orthorhombic PdNiGeSi (space group Pmn2₁) | PBE | D(E) averaged from about 0.2 eV below to about 0.2 eV above E_F 0.326 states/eV per atom
tetragonal intermetallic MnFe₃ (space group P4/mmm), neutral vacancy on the Fe sublattice (next to 8 Fe), 32-atom cell, Mn-rich growth conditions | PBEsol | defect formation enthalpy ΔH_f 2.70 eV
trigonal SbPbAsO₆(112̄0) (space group P312), d_slab = 5.2 Å | HSE06@PBE | conduction band minimum below the vacuum level 3.16 eV
orthorhombic ordered W₀.₅Mo₀.₅O₃ (space group Amm2) | PBEsol | a-axis length 7.372 Å | cell parameter along the b axis 5.491 Å | c-axis lattice parameter 5.523 Å | mass density 5.581 g/cm^3 | mean interatomic distance between molybdenum and its 4 nearest neighbouring atoms 1.803 Å
trigonal intermetallic Co₂Ni(0001) (space group P3̄m1), d_slab = 12.0 Å | PBEsol | D(E) averaged from about 0.2 eV below to about 0.2 eV above E_F 1.194 states/eV per atom | spin polarisation in the vicinity of the Fermi level -73.64 % | largest on-site spin moment 1.751 μ_B
cubic HgTe (mercury telluride) (space group F4̄3m) | MACE-MPA-0 (machine-learned potential) | volume per atom 37.1 Å³ per atom; vs observed: volume 33.70 Å³/atom (diffraction)
chalcopyrite AgGaS₂(110) (space group I4̄2d), d_slab = 6.0 Å | LDA | computed minimum direct band gap 1.759 eV; vs observed: bulk AgGaS2 (chalcopyrite, I-42d): band gap 2.63 eV (direct)
orthorhombic LaTaO₄(010), d_slab = 7.5 Å | PBE | IP 6.33 eV
monoclinic intermetallic Sn₃Ag₄In₅ (space group Cm) | PET-MAD-S 1.6 (machine-learned potential) | bulk modulus B_0 57 GPa
Pb₄S₃O, 2D slab | HSE06@PBE | conduction band minimum below the vacuum level 2.91 eV
monoclinic Ga₂AlP₃ (gallium aluminum phosphide) (space group Cm), neutral vacancy on the Ga sublattice, 30-atom host supercell | HSE06+D3(BJ) | computed max. energy gap near E_F 1.161 eV | computed energy gap between occupied and unoccupied states 0.463 eV | total magnetization of the cell 3 μ_B | largest on-site spin moment 0.292 μ_B
rhombohedral ScInAl₂O₆ (scandium indium aluminum oxide) (space group R3), neutral antisite In on the Al sublattice (site 2 of 2), 40-atom cell, chemical potentials of the pure elements | PBE (remark: doubtful: it includes the strain energy of another functional's geometry) | defect formation enthalpy ΔH_f 4.91 eV
orthorhombic ordered Ge₀.₅Si₀.₅O₂(100) (space group Cmmm), d_slab = 12.3 Å | HSE06@PBE | conduction band minimum below the vacuum level 4.99 eV
rhombohedral GaS (gallium sulfide) (space group R3m), 2D slab, layer number N = 1 | PBE+D3(BJ) | IP 6.26 eV; vs observed: GaS (P63/mmc): ionisation energy 6.5 eV
purple plague (AuAl₂) | r2SCAN | D(E) averaged from about 0.4 eV below to about 0.4 eV above E_F 0.289 states/eV per atom
Hf3InN4 (space group Pm-3m), neutral Hf vacancy, 32-atom cell, from the pure elements | PBE (remark: doubtful) | defect formation enthalpy ΔH_f 1.44 eV
δ-TiN(110), d_slab = 5.9 Å | MEAM (force field) | surface formation energy 3.22 J m-2
cubic ordered Cs₀.₅K₀.₅BiO₃ (space group Fm3̄m) | revPBE | D(E) averaged from about 0.4 eV below to about 0.4 eV above E_F 0.513 states/eV per atom
wurtzite ZnS (space group P6₃mc) | SevenNet-0 (machine-learned potential) | volume per atom 20.3 Å³ per atom; vs observed: volume 19.81 Å³/atom (diffraction)
monoclinic AgAlO₂ (silver aluminum oxide) (space group C2/m) | PBEsol | highest Γ-point phonon frequency of the simulation cell 601.9 cm⁻¹
bct In | PBEsol | volume per atom 25.3 Å³ per atom; vs observed: volume 26.02 Å³/atom (diffraction)
triclinic Al₅InAs₂P₄ (space group P1) | PBEsol | mean interatomic distance between arsenic and its 4 nearest neighbouring atoms 2.485 Å
orthorhombic ordered Ge₀.₇₅Si₀.₂₅ (space group Pmn2₁), Ga atom occupying a Si lattice site, 1 out of 8 | PET-OMAD-S (machine-learned potential) | ΔE_sub 0.02 eV
rhombohedral GePbCSn (space group R3m) | r2SCAN | D(E) averaged from about 0.4 eV below to about 0.4 eV above E_F 0.203 states/eV per atom
wurtzite MgTe(112̄0) (space group P6₃mc), d_slab = 11.5 Å | r2SCAN | conduction band minimum below the vacuum level 2.83 eV
trigonal VTaNbC₃ (vanadium tantalum niobium carbide) (space group P3m1), neutral C self-interstitial, 24-atom host supercell | r2SCAN | displacement d_max of the most displaced host atom 0.471 Å
cubic Cs₂CaZnBr₆ (cesium calcium zinc bromide) (space group Fm3̄m), (110) surface, d_slab = 15.7 Å | PBE | surface formation energy 0.19 J m-2
tetragonal GeO (space group P4/nmm), 2D slab, 3-layer | r2SCAN+rVV10 | computed minimum direct band gap 1.669 eV
PbSnSTe (space group R3m), neutral Sn vacancy, 28-atom cell | PBEsol | mean outward NN displacement Δr around the defect 0.080 Å | displacement d_max of the most displaced host atom 0.222 Å
trigonal NbSSe (space group P3̄m1), 2D slab, layer number N = 1 | LDA | D(E) averaged from about 0.2 eV below to about 0.2 eV above E_F 0.923 states/eV per atom
HfSn₃Se₈ (hafnium tin selenide), 2D slab | HSE06@PBE | computed band-gap energy 0.91 eV
rhombohedral ordered YSc₀.₅In₀.₅N₂ (space group R3̄m) | r2SCAN+SOC (remark: doubtful) | directional harmonic mean hole mass ⟨1/m_h*⟩⁻¹ 0.436 m_e